Computed values

| Crystal | Space group | Case | Theory | Result | measured |
|---|---|---|---|---|---|
| Pb$_{6}$S$_{3}$Se$_{2}$Te | P2/m | - | DFT (PBEsol) | a 7.426 Å; unit-cell edge length b 4.289 Å; c-axis lattice parameter 10.51 Å; density ρ 8.064 g/cc; average nearest-neighbor distance 3.010 Å; lattice angle β of the conventional cell 90.04 degrees | - |
| Ge$_{3}$Si$_{5}$ | Cm | at 2 gigapascals | r2SCAN meta-GGA | a 14.40 Å; unit-cell edge length b 3.861 Å; c-axis lattice parameter 6.677 Å; density ρ 3.618 g/cc; average nearest-neighbor distance 2.358 Å; smallest first-neighbour distance of germanium 2.367 Å | - |
| LaCd$_{3}$ | Fm$\bar{3}$m | at 3 gigapascals | r2SCAN meta-GGA | a 7.262 Å; density ρ 8.258 g/cc; average nearest-neighbor distance 3.145 Å; average La-site bond length (8 nearest neighbors) 3.145 Å | - |
| In$_{2}$GaSb$_{3}$ | Imm2 | - | r2SCAN meta-GGA | a 4.530 Å; unit-cell edge length b 13.60 Å; c-axis lattice parameter 6.427 Å; density ρ 5.573 g/cc; average nearest-neighbor distance 2.720 Å | - |
| LaFe$_{2}$AsN | Cmcm | +1% (100) biaxial strain | DFT (PBEsol) | a 3.795 Å; unit-cell edge length b 10.80 Å; c-axis lattice parameter 6.895 Å; density ρ 7.977 g/cc; average nearest-neighbor distance 2.070 Å; smallest first-neighbour distance of arsenic 2.431 Å | LaFe2AsN (Cmcm): a = 3.799, b = 11.115, c = 7.187 Å (300 K, powder X-ray diffraction, on the paper's own axes) |
| Mo4SSe7 | P3m1 | -2.4% biaxial strain in the (0001) plane | PBE+D3(BJ) | a 3.183 Å; c-axis lattice parameter 25.54 Å; density ρ 7.178 g/cc; average nearest-neighbor distance 2.493 Å; smallest first-neighbour distance of selenium 2.510 Å; first-shell Se bond distance (max.) 2.519 Å | - |
| MoSeTe | P$\bar{6}$m2 | - | PBE+D3(BJ) | a 3.383 Å; c-axis lattice parameter 13.21 Å; density ρ 7.674 g/cc; average nearest-neighbor distance 2.625 Å | - |
| SnPbSSe | - | atomically thin sheet | DFT-LDA | a 4.154 Å; average nearest-neighbor distance 2.645 Å; separation of the outermost nuclei along the surface normal 2.747 Å; smallest first-neighbour distance of tin 2.557 Å; first-shell Sn bond distance (max.) 2.557 Å | - |
| SrFeOS | Pmmm | - | DFT (PBE) | a 3.960 Å; unit-cell edge length b 4.118 Å; c-axis lattice parameter 4.598 Å; density ρ 4.241 g/cc; average nearest-neighbor distance 2.279 Å | - |
| Sr$_{2}$TiSnO$_{6}$ | P4/mmm | - | DFT (PBEsol) | a 5.617 Å; c-axis lattice parameter 3.991 Å; density ρ 5.774 g/cc; average nearest-neighbor distance 2.128 Å | - |
| 2H-SiC | P63mc | -0.5% biaxial strain in the (0001) plane | DFT (PBE) | a 3.076 Å; c-axis lattice parameter 5.079 Å; density ρ 3.199 g/cc; average nearest-neighbor distance 1.886 Å; smallest first-neighbour distance of carbon 1.886 Å; first-shell C bond distance (max.) 1.906 Å | unstrained SiC (2H (wurtzite), P63mc): a = 3.08, c = 5.05 Å; unstrained SiC (2H wurtzite, P63mc): density = 3.2 g/cm³ (single crystal, X-ray density, X-ray diffraction) |
| In3AlAsSb3 | R3m | - | DFT (PBEsol) | a 4.033 Å; c-axis lattice parameter 42.75 Å; density ρ 6.713 g/cc; average nearest-neighbor distance 2.878 Å | - |